First-principles data

When a (010)-oriented AgAlS$_{2}$ surface (Pna2$_{1}$, no. 33) (d$_{slab}$ = 11.8 Å) is calculated with PBEsol, the computed band gap E$_{g}$ is 2.1 eV. Experimentally, bulk AgAlS2 (I-42d) has a band gap of 3.19 eV (single crystal, 300 K, thermoreflectance).